{"compound": "LiSc2O3", "space_group": "Cmmm, no. 65", "method": "r²SCAN", "ΔHf [eV/atom]": -3.21}
{"compound": "double perovskite La2MgGeO6(02-21)", "method": "r²SCAN", "specific surface energy [J/m^2]": 1.45}
{"compound": "GaSi5", "space_group": "Cmc2_1, no. 36", "method": "r²SCAN", "net spin moment [Bohr magnetons per atom]": 0.00}
{"compound": "In2Te3", "space_group": "R3m, no. 160", "method": "r2SCAN+rVV10", "volume [A^3/atom]": 34.5, "measured": "In2Te3 (F-43m): volume = 35.18 Å³/atom (diffraction)"}
{"compound": "In2SiS5", "space_group": "Pc, no. 7", "method": "r2SCAN+rVV10", "theoretical density [g/cc]": 3.53, "E_hull (compound itself excluded from the hull) [meV/atom]": 27, "cohesive energy per atom [eV/atom]": 3.93}
{"compound": "YMgFe2", "space_group": "Pmma, no. 51", "method": "r²SCAN", "net spin moment [Bohr magnetons per atom]": 0.00}
{"compound": "YNbF6", "space_group": "P-1, no. 2", "method": "r²SCAN", "volume [A^3/atom]": 14.8}
{"compound": "Cr2Se2S(132)", "space_group": "P-1, no. 2", "method": "r2SCAN+rVV10", "specific surface energy [J/m^2]": 0.88}